zinc-blende CdSe [F-43m], at 8 GPa by r²SCAN → V/N 25.7 Å³/atom; vs expt.: CdSe (P63mc) at ambient pressure: volume 28.05 Å³/atom (diffraction)
Ba3MgCrO6 [C2/c] by r²SCAN → maximum local spin moment 2.020 μB
Sn₄Ge₄SeTe₇ [Cm, No. 8], -0.75% biaxial strain in the (100) plane by GGA-PBEsol → E_strain 0.732 meV/atom, mean biaxial stress (tension positive) -0.525 GPa
NaLi₇O₄ [Cm, No. 8], -0.5% biaxial strain in the (010) plane by GGA-PBEsol → E_strain 0.250 meV/atom, mean biaxial stress (tension positive) -0.710 GPa
TiSiC₂ [P6₃mc, No. 186] by SCAN → electron band mass 0.68 m_e
GeSi₅C₅Sn [P3m1, No. 156] by LDA → average DOS within approximately ±0.4 eV of the Fermi level 0.156 states/eV per atom
TiSi₂C₂Sn [P3m1, No. 156] by SevenNet-l3i5 (machine-learned potential) (remark: without LO-TO splitting) → ω_max(Γ) 876 1/cm
NiCoAl₂ [P4/mmm, No. 123] by GGA-PBEsol → average DOS within approximately ±0.2 eV of the Fermi level 0.587 states/eV per atom, average Fermi velocity 3.558 10⁵ m/s
K₂SnGeCl₆ [Pm, No. 6], -1.5% biaxial strain in the (100) plane by LAK → electron band mass 1.79 m_e
hafnium nitride [P6₃/mmc, No. 194] by revPBE (remark: doubtful) → average Fermi velocity 5.146 10⁵ m/s
Sr₂ZrSnO₆ [P4/mmm, No. 123] by GGA-PBEsol → formation energy -2.83 eV per atom
SrCdSi₃ [I4mm, No. 107] by WC → calculated VBM–CBM gap 0.00 eV
Sn₄SiGe₅ [Imm2, No. 44], +3% biaxial strain in the (001) plane by rev-vdW-DF2 → average DOS within approximately ±0.2 eV of the Fermi level 0.109 states/eV per atom
Fe₃CoSb₈O₁₆ [C222, No. 21] by PBE+U → calculated band gap on the k-point mesh, which may exceed the true gap (0 if below 0.1 eV) 1.92 eV
manganese diboride [P6/mmm, No. 191], at 10 GPa by GGA-PBEsol → total magnetic moment per atom 0.00 μ_B/atom; vs expt.: MnB2 (AlB2 type, P6/mmm) at ambient pressure: saturation moment per atom 0.0833 μB (bulk magnetic measurements)
Mn₃CoPdNi [P4mm, No. 99] by PET-OMat-S (machine-learned potential) → GH 54.33 GPa, VRH Young's modulus 146.4 GPa, C11 193.2 GPa, C12 119.7 GPa, C13 158.4 GPa, C33 213.0 GPa
GeC, sheet, +1.6% uniaxial strain along a shortest lattice vector, other dimensions held by MS2 → ionization energy 4.94 eV
Rb₄CuPBr₃ [P6̄m2, No. 187] by RPBE → total magnetic moment per atom 0.00 μ_B/atom
HfSnSe4 [P-4m2], at 2 GPa by GGA-PBE → average DOS within approximately ±0.2 eV of the Fermi level 0.202 states/eV per atom
Sc₂InGaO₆ [R3, No. 146] by HSE03 → calculated direct gap Eg,dir 4.708 eV
Cd2SSe [P3m1], +1.5% biaxial strain in the (0001) plane by PBE+D4 → E_strain 3.055 meV/atom, mean biaxial stress (tension positive) 1.212 GPa
LuNi₅ [P6/mmm, No. 191] by GGA-PBEsol → total magnetic moment per atom 0.19 μ_B/atom
In₂Ga₂As₃F₃ [R3, No. 146], on the lattice of In2Ga2P3F3 by LDA → average DOS within approximately ±0.2 eV of the Fermi level 0.213 states/eV per atom
AlInN₂ [R3̄m, No. 166] by GW (G0W0 from PBEsol) → calculated VBM–CBM gap 2.91 eV; vs expt.: Al0.5In0.5N (alloy, wurtzite, P63mc): optical gap 2.56 eV (film, sputtered on sapphire, degenerate n-type 10^20-10^21 cm-3, Burstein-Moss shifted)
CsMnBO₃ [P2₁3, No. 198] by PBE+U → V/N 16.7 Å³/atom
zinc telluride [P6₃mc, No. 186], started as P63mc (form 1) by RPBE (remark: doubtful: it includes the strain energy of another functional's geometry) → formation energy -0.47 eV per atom; vs expt.: ZnTe (F-43m): formation enthalpy -30 kcal/mol (298 K)
Heusler LuCu₂In [Fm3̄m, No. 225] by GGA-PBE → D_calc 9.748 g cm⁻³, mean nearest-neighbour distance 2.846 Å, a 6.574 Å, ⟨d⟩ from the Lu site to its 8 NNs 2.846 Å; vs expt.: a = 6.509 Å (MnCu2Al type)
Cd₂HgS₃ [P3m1, No. 156], +1% biaxial strain in the (0001) plane by GGA-PBE → a 4.255 Å, lattice constant c 10.22 Å, D_calc 5.407 g cm⁻³, mean nearest-neighbour distance 2.582 Å, minimum first-shell distance around Cd 2.575 Å, maximum distance from Cd to its first-shell neighbors 2.586 Å
TiSnS₂Se₂, 2D sheet, -0.5% biaxial strain in its plane by LDA → average DOS within approximately ±0.2 eV of the Fermi level 0.157 states/eV per atom, E_strain 0.623 meV/atom, mean in-plane stress (σxx + σyy)/2 (negative in compression) -0.450 N/m
HfSnS₂Se₂ [C2, No. 5] by PET-OMat-S (machine-learned potential) → GH 6.78 GPa, VRH Young's modulus 16.28 GPa, Voigt-Reuss-Hill Poisson ratio ν_VRH 0.201, polycrystalline longitudinal elastic wave velocity vl 2.038 km/s, isotropic aggregate VS 1.246 km/s, elastic-constant Debye temperature TD 127.8 K
Si3Ge5 [P-43m], +1% biaxial strain in the (001) plane by Tersoff (force field) → V/N 21.9 Å³/atom
Ba [Im-3m] by GGA-PBE → V/N 63.2 Å³/atom; vs expt.: volume 62.50 Å³/atom (5 K, diffraction)